Calculated properties

Al2PAs in R3m, on the lattice of Ga2PAs by GFN1-xTB (tight binding) -> Hill-averaged shear modulus GH 30.41 GPa, Hill Young's modulus EH 74.71 GPa, C11 92.62 GPa, C12 27.19 GPa, C13 19.03 GPa, C33 96.93 GPa
cubic perovskite BaNbO3 by SevenNet-l3i5 (machine-learned potential) -> longitudinal sound velocity vl (polycrystalline) 6.473 km/s, shear sound speed (polycrystalline) 3.465 km/s, Debye temperature (elastic) 474.2 K
Sc3TiO6 in No. 189, fixed Y3TiO6 cell by PBEsol -> net magnetic moment μ 0.04 μB/atom
B1 LiCl by GW (G₀W₀@PBE) -> calculated VBM–CBM gap 9.07 eV; vs observed: band gap = 9.5 eV (approximate, exciton absorption not clearly separated, optical absorption)
ordered Hf0.75Zr0.25O2 in No. 12, -2% (001) biaxial strain by LDA -> average volume per atom 12.0 Å³ per atom
Ti3Pd3GeSi2 in No. 189 by PBE -> average volume per atom 15.3 Å³ per atom
TiS2 in No. 164, +1.5% (0001) biaxial strain by PW91 -> Fermi velocity averaged over the Fermi surface 2.994 10⁵ m/s
HfOs in No. 221, +1% (111) biaxial strain by PBE (remark: without LO-TO splitting) -> highest-frequency Γ mode without LO–TO splitting 152 cm-1
Ti3Al5 in No. 47, +2% uniaxial strain parallel to [100] by PBE -> density of states within about 0.2 eV of the Fermi energy 0.603 states/eV per atom
Na2BiVO6 in R3, on the lattice of Na2BiNbO6 by PBE -> hole effective mass (harmonic mean over directions) 3.602 mₑ
NbTi3Si4 in No. 47, +1.5% (001) biaxial strain by LAK -> density of states within about 0.2 eV of the Fermi energy 0.543 states/eV per atom
CdZnSe2 in P-4m2 by r²SCAN -> average volume per atom 25.5 Å³ per atom
quartz (SiO2) in No. 154 by r²SCAN -> calculated VBM–CBM gap 6.60 eV; vs observed: band gap = 9.0 eV (quartz, approximate)
Cd2Zn2S3Se in No. 156 by LDA -> hole effective mass (harmonic mean over directions) 0.273 mₑ
Pb2ZnO3 in No. 12 by PBEsol -> minimum optical phonon frequency ω_min at the Γ point (imaginary modes negative) 41.02 cm-1, mean electronic dielectric constant ε∞ 5.783, orientationally averaged refractive index in the long-wavelength limit 2.405
HfGeSi4N8 in No. 160, -3% (10-10) biaxial strain by LDA -> lattice parameter c 13.63 angstrom, theoretical density 6.348 g/cc, average nearest-neighbor distance ⟨dNN⟩ 1.821 angstrom, minimum distance from Hf to its nearest neighbors 2.022 angstrom, maximum first-shell Hf–neighbour separation r_max 2.092 angstrom, ε⊥ (normal to the (10-10) plane) 1.856 %
ordered In0.75Ga0.25Te in No. 6 by PBE+D3(BJ) -> Hill-averaged shear modulus GH 14.63 GPa, Hill Young's modulus EH 36.62 GPa, Poisson's ratio from the Hill-averaged bulk and shear moduli 0.251
Pb3HfSn2O9 in No. 65 by LAK (remark: doubtful: it includes the strain energy of another functional's geometry) -> formation energy per atom -2.14 eV per atom
In3Ga2AlAs6 in Cm by PET-OMAD-S (machine-learned potential) -> formation energy per atom -0.25 eV per atom
GaAl2B2As5 in No. 44, -1% uniaxial strain parallel to [100] by mBJ -> me* 0.38 mₑ
Mn2ZrGeO6 in No. 146 by PBEsol -> me* 1.30 mₑ
LaAu in No. 63 by PBEsol -> minimum optical phonon frequency ω_min at the Γ point (imaginary modes negative) 59.64 cm-1
LuS in No. 194 by PET-MAD-S 1.6 (machine-learned potential) -> average volume per atom 19.9 Å³ per atom; vs observed: LuS (Fm-3m): volume = 18.85 Å³/atom (diffraction)
SrCaHfTiO6 in F-43m by SevenNet-l3i5 (machine-learned potential) -> average volume per atom 13.0 Å³ per atom
TiPtSi in No. 62 by PBEsol (remark: without LO-TO splitting) -> highest-frequency Γ mode without LO–TO splitting 451 cm-1
In2CS in P3m1 by PET-OMat-S (machine-learned potential) -> compression modulus 62 GPa
GeSnSe4 in Imma by PBEsol -> minimum optical phonon frequency ω_min at the Γ point (imaginary modes negative) 36.80 cm-1
wurtzite CdSe in P63mc, +3% uniaxial strain along [0001] by MACE-MPA-0 (machine-learned potential) -> average volume per atom 30.7 Å³ per atom; vs observed: unstrained CdSe (P63mc): volume = 28.05 Å³/atom (diffraction)
Ca2SbNbO6 in No. 123 by PBE -> average volume per atom 14.1 Å³ per atom
NaLaTi2O6 in No. 25 by HSEsol -> calculated VBM–CBM gap 3.47 eV
PbZnSSe in No. 156 by r²SCAN+rVV10 -> me* 0.70 mₑ
diamond (C), -1.5% (001) biaxial strain by r²SCAN+D3(BJ)-ATM -> average volume per atom 5.5 Å³ per atom; vs observed: unstrained C (Fd-3m): volume = 5.67 Å³/atom (323 K, diffraction)